[DFT-PBE] ordered Si₀.₂₅Ge₀.₇₅ (space group Cc, no. 9): mean density of states in a window of roughly ±0.4 eV centred on E_F = 0.183 states/eV per atom, alloy formation energy referenced to the Ia3̄ phases of silicon and germanium = 18.80 meV/atom
[MS2] InGaAlP3 (space group Cm), (010) surface, 6.0 Å film (remark: doubtful: it includes the strain energy of another functional's geometry): specific surface energy = 0.9 J/m^2
[DFT-r2SCAN] VHfZrNbO₈ (space group I4̄, no. 82): ρ = 6.944 g/cm^3, average nearest-neighbor distance ⟨d_NN⟩ = 1.953 Å, lattice parameter along the a axis = 4.998 Å, c lattice constant = 10.37 Å, average distance between Hf and its 8 nearest neighbours = 2.197 Å, average distance between Zr and its 8 nearest neighbours = 2.201 Å
[TPSS] AlBN₂ (space group Pmc2₁, no. 26), (010) surface, 5.0 Å thick film: conduction band minimum below the vacuum level = 3.1 eV
[DFT-PBEsol] CuPt (space group P4/mmm): Hill-averaged shear modulus G_H = 70.67 GPa, VRH-averaged elastic modulus E = 192.0 GPa, Hill-averaged Poisson ratio = 0.358, longitudinal sound speed in the polycrystalline material = 4.447 km/s, v_t (polycrystal) = 2.090 km/s, Debye temperature (elastic) = 295.8 K; vs experiment: CuPt (R-3m): Debye temperature 313.6 K (calorimetric, specific heat below 30 K)
[DFT-PBE] Be₃ZnS₂Te₂ (space group R3m, no. 160): cell volume per atom = 20 A^3/atom
[DFT (LDA)] TiVGe2Si2 (space group C2), (100) surface, 8.3 Å film (remark: doubtful: it includes the strain energy of another functional's geometry): specific surface energy = 1.9 J/m^2
[DFT (LDA)] In₅P₂As₂Sb (space group I4̄m2, no. 119): cell volume per atom = 28 A^3/atom